Calculated properties

Task: estimate the DFT-PBEsol result for tetragonal Ge₂O₈ScTa (I4̄) (remark: doubtful: two programs disagree under PBEsol).
Answer: κl,avg (300 K) 6.818 W m-1 K-1, in-plane (⊥ c) lattice thermal conductivity at room temperature 7.618 W m-1 K-1, phonon thermal conductivity along the c-axis at room temperature 5.218 W m-1 K-1 and isotropic average of the lattice thermal conductivity tensor at room temperature in the absence of isotopic disorder 6.857 W m-1 K-1

Task: estimate the PET-OMAD-S (machine-learned potential) result for Mg3ZnO4 (P3m1).
Answer: κl,avg (300 K) 37.08 W m-1 K-1, in-plane (⊥ c) lattice thermal conductivity at room temperature 46.46 W m-1 K-1, phonon thermal conductivity along the c-axis at room temperature 18.31 W m-1 K-1 and isotropic average of the lattice thermal conductivity tensor at room temperature in the absence of isotopic disorder 40.26 W m-1 K-1

Q: What does DFT-r2SCAN give for trigonal Be₈OSe₇ (P3m1)?
A: The κl,avg (300 K) is 17.01 W m-1 K-1, the in-plane (⊥ c) lattice thermal conductivity at room temperature is 16.14 W m-1 K-1, the phonon thermal conductivity along the c-axis at room temperature is 18.76 W m-1 K-1 and the isotropic average of the lattice thermal conductivity tensor at room temperature in the absence of isotopic disorder is 18.45 W m-1 K-1.

Task: estimate the PET-OMat-S (machine-learned potential) result for hexagonal CrSi₂ (-0.5% biaxial strain in the (0001) plane).
Answer: κl,avg (300 K) 20.93 W m-1 K-1, in-plane (⊥ c) lattice thermal conductivity at room temperature 19.89 W m-1 K-1, phonon thermal conductivity along the c-axis at room temperature 23.01 W m-1 K-1 and isotropic average of the lattice thermal conductivity tensor at room temperature in the absence of isotopic disorder 21.79 W m-1 K-1
Experiment gives unstrained CrSi2 (P6222) a thermal conductivity of 11.7 W/(m K) (polycrystal, 94% dense, 300 K, less the electrons' part, laser flash), a thermal conductivity of 10.5 W/(m K) (single crystal, in the basal plane, 300 K, less the electrons' part) and a thermal conductivity of 14.5 W/(m K) (single crystal, along c, 300 K, less the electrons' part).

Task: estimate the PET-MAD-S 1.6 (machine-learned potential) result for Li2SiS3 (Imm2).
Answer: κl,avg (300 K) 13.80 W m-1 K-1 and isotropic average of the lattice thermal conductivity tensor at room temperature in the absence of isotopic disorder 14.03 W m-1 K-1

Q: What does PET-MAD-S 1.6 (machine-learned potential) give for monoclinic lithium oxide (LiO) (C2/m)?
A: The κl,avg (300 K) is 10.63 W m-1 K-1 and the isotropic average of the lattice thermal conductivity tensor at room temperature in the absence of isotopic disorder is 10.71 W m-1 K-1.

Task: estimate the DFT-r2SCAN result for Ag3NbS4 (P-43m) (remark: doubtful).
Answer: κl,avg (300 K) 2.429 W m-1 K-1 and isotropic average of the lattice thermal conductivity tensor at room temperature in the absence of isotopic disorder 2.434 W m-1 K-1

Q: What does PET-OMat-S (machine-learned potential) give for trigonal indium gallium arsenide (In₂GaAs₃) (P3m1)?
A: The κl,avg (300 K) is 13.42 W m-1 K-1, the in-plane (⊥ c) lattice thermal conductivity at room temperature is 13.67 W m-1 K-1, the phonon thermal conductivity along the c-axis at room temperature is 12.92 W m-1 K-1 and the isotropic average of the lattice thermal conductivity tensor at room temperature in the absence of isotopic disorder is 13.47 W m-1 K-1.

Task: estimate the PET-MAD-S 1.6+D3(BJ) (machine-learned potential) result for hexagonal La2O3 (P-3m1) (+3.6% shear strain between [0001] and [11-20]).
Answer: κl,avg (300 K) 3.703 W m-1 K-1, in-plane (⊥ c) lattice thermal conductivity at room temperature 3.894 W m-1 K-1, phonon thermal conductivity along the c-axis at room temperature 3.321 W m-1 K-1 and isotropic average of the lattice thermal conductivity tensor at room temperature in the absence of isotopic disorder 3.704 W m-1 K-1

Q: What does rev-vdW-DF2 give for HfSeS (P3m1) (3 + 3 superlattice)?
A: The κl,avg (300 K) is 7.725 W m-1 K-1, the in-plane (⊥ c) lattice thermal conductivity at room temperature is 10.99 W m-1 K-1, the phonon thermal conductivity along the c-axis at room temperature is 1.193 W m-1 K-1 and the isotropic average of the lattice thermal conductivity tensor at room temperature in the absence of isotopic disorder is 7.800 W m-1 K-1.

Q: What does PET-MAD-S 1.6+D3(BJ) (machine-learned potential) give for tetragonal potassium magnesium arsenide (KMg₄As₃) (P4/mmm) (remark: doubtful)?
A: The κl,avg (300 K) is 2.819 W m-1 K-1, the in-plane (⊥ c) lattice thermal conductivity at room temperature is 3.811 W m-1 K-1, the phonon thermal conductivity along the c-axis at room temperature is 0.835 W m-1 K-1 and the isotropic average of the lattice thermal conductivity tensor at room temperature in the absence of isotopic disorder is 2.895 W m-1 K-1.

Q: What does PET-OMAD-S+D3(BJ) (machine-learned potential) give for tetragonal ordered In₀.₅Ga₀.₅Sb (P4̄m2) (4 + 4 superlattice)?
A: The κl,avg (300 K) is 5.824 W m-1 K-1, the in-plane (⊥ c) lattice thermal conductivity at room temperature is 6.391 W m-1 K-1, the phonon thermal conductivity along the c-axis at room temperature is 4.690 W m-1 K-1 and the isotropic average of the lattice thermal conductivity tensor at room temperature in the absence of isotopic disorder is 5.866 W m-1 K-1.
Experiment gives In0.5Ga0.5Sb (alloy, F-43m) a thermal conductivity of 0.053 W/(cm K) (polycrystal, 300 K).